Experimentally, Sr2YTaO6 (P21/c) has a volume of 14.04 Å³/atom (293 K, diffraction). When monoclinic strontium yttrium tantalate (P21/c, no. 14) is calculated with DFT-HSE06, the volume is 14 Å³/atom. We ran DFT-PBE on tetragonal TiNb2 (I4/mmm, no. 139) and found that its volume is 18 Å³/atom. We ran DFT-r2SCAN on hexagonal Na2Cu2ZnTe3 (P63mc, no. 186) and found that its volume is 25 Å³/atom. When AgFeCl6 (P21/m) is calculated with r2SCAN+U+rVV10, the volume is 23 Å³/atom. We ran DFT-r2SCAN on monoclinic KMn2FeS4 (C2/m, no. 12) and found that its volume is 23 Å³/atom. When orthorhombic TaMoTe4 (Pmma, no. 51) is calculated with r2SCAN+rVV10, the volume is 26 Å³/atom. We ran DFT-HSE06 on tetragonal Pb2ThF8 (P4/mmm, no. 123) and found that its volume is 20 Å³/atom. When BePO3F (C2/m) is calculated with r2SCAN+rVV10, the volume is 11 Å³/atom. When TmMn6GaSn5 (P-6m2) is calculated with DFT-r2SCAN, the volume is 19 Å³/atom. When monoclinic CsLa2CuSe6 (C2/m, no. 12) is calculated with r2SCAN+rVV10, the volume is 30 Å³/atom. When cubic YCu4Fe3O12 (Im-3, no. 204) is calculated with DFT-r2SCAN, the volume is 10 Å³/atom. When orthorhombic BaRu2O6 (F222, no. 22) is calculated with r2SCAN+rVV10, the volume is 14 Å³/atom. We ran r2SCAN+U on Cr3V2O10 (P42/mnm) and found that its volume is 10 Å³/atom. When cubic AgUF6 (Ia-3, no. 206) is calculated with r2SCAN+U, the volume is 16 Å³/atom. We ran DFT-PBE on CuZr4Se8 (F-43m) and found that its volume is 25 Å³/atom. When monoclinic Rb2SnTe3 (C2/m, no. 12) is calculated with DFT-r2SCAN, the volume is 46 Å³/atom. When tetragonal Cs3Mg2F7 (I4/mmm, no. 139) is calculated with DFT-r2SCAN, the volume is 17 Å³/atom. We ran r2SCAN+rVV10 on tetragonal Eu8Bi4H2O (I4/mmm, no. 139) and found that its volume is 27 Å³/atom. When orthorhombic Ti5VGa2 (Fmmm, no. 69) is calculated with DFT-PBEsol, the volume is 15 Å³/atom. We ran DFT-r2SCAN on tetragonal GeMoO4 (I41/a, no. 88) and found that its volume is 13 Å³/atom. We ran DFT-r2SCAN on YRh3Si2 (P6/mmm) and found that its volume is 16 Å³/atom. When cubic Ba2AlOsO6 (Fm-3m, no. 225) is calculated with DFT-r2SCAN, the volume is 12 Å³/atom. We ran DFT-r2SCAN on orthorhombic Cs3Au3Sb2 (Cmcm, no. 63) and found that its volume is 40 Å³/atom. When TlCu(BF4)F2 (P21/m) is calculated with DFT-r2SCAN, the volume is 15 Å³/atom.